Calculated properties

Compound	Symmetry	Case	expt.	Functional	Volume [Å³ per atom]
rock salt MgO	-	-	volume = 9.34 Å³/atom (300 K, diffraction)	PBE+SOC	9.6
SrCaRu2O6	I-42m	+1.5% uniaxial strain along [100]	-	GGA-PBE	12.1
hexagonal Hf4Tl3	P6/mmm	-	-	PET-OMat-S (machine-learned potential)	22.8
3R-WSe2	-	under an applied pressure of 1 GPa	WSe2 (P63/mmc) at ambient pressure: volume = 20.15 Å³/atom (diffraction)	GFN1-xTB (tight binding)	18.4
monoclinic In4AlGa3N7P	Pm	(001) in-plane biaxial strain of +3%	-	PET-MAD-S 1.6 (machine-learned potential)	14.7
Hf2W2AlC3	P-3m1	+3% biaxial strain in the (0001) plane	-	GGA-PBE	13.9
cubic HgTe	F-43m	-	volume = 34.01 Å³/atom (diffraction)	revPBE+D3(BJ)	35.0
monoclinic Y2ScGaN4	P2/m	-	-	PET-MAD-S 1.6 (machine-learned potential)	12.6
RhAuPb4	I422	+1.6% uniaxial strain along [110]	-	PET-OMAD-S (machine-learned potential)	23.5
SrBiO2I	Cmcm	-1.5% uniaxial strain along [100]	unstrained SrBiO2I (Cmcm): volume = 22.80 Å³/atom (diffraction)	GGA-PBEsol	22.3
monoclinic LaY3O6	Cm	+1.6% [001] uniaxial strain	-	GGA-PBEsol	14.0
Mg2Zn2S3Se	P3m1	+1.6% biaxial strain in the (10-10) plane	-	MACE-MPA-0 (machine-learned potential)	23.1
hcp Mg	P6_3/mmc	(11-20) in-plane biaxial strain of -1.2%	unstrained Mg (P63/mmc): volume = 23.79 Å³/atom (diffraction)	MEAM (force field)	22.8
rhombohedral Pt3CoAl4	R3	-	-	PET-OMat-S (machine-learned potential)	14.2
tetragonal Ba2BiNbO6	P4/mmm	-	-	LDA	15.5
cubic perovskite BaTiO3	-	-	volume = 13.14 Å³/atom (298 K, diffraction)	GGA-PBEsol	12.7
monoclinic FeCo3Ge2O8	C2/m	-	-	PBE+U	10.9
SiO2	I4/mmm	-	SiO2 (P3121): volume = 12.58 Å³/atom (diffraction)	rigid-ion Morse (force field)	17.7
orthorhombic ordered Hf0.25Zr0.75O2	Pmm2	(010) in-plane biaxial strain of +3%	-	PET-OMat-S (machine-learned potential)	11.9
tetragonal BaO2	-	-	volume = 16.33 Å³/atom (diffraction)	MACE-MPA-0 (machine-learned potential)	17.4
tetragonal In2Co3Ni3C2	P-4m2	-	-	GGA-PBEsol	11.0
monoclinic Ga2AlPAs2	Pm	(001) in-plane biaxial strain of -2%	-	GGA-PBEsol	21.2
orthorhombic V12AlSn3	Pmmm	-	-	GGA-PBE	14.9
Ir2CoAl3	C2/m	-2.4% uniaxial strain along [010]	-	GGA-PBEsol	12.7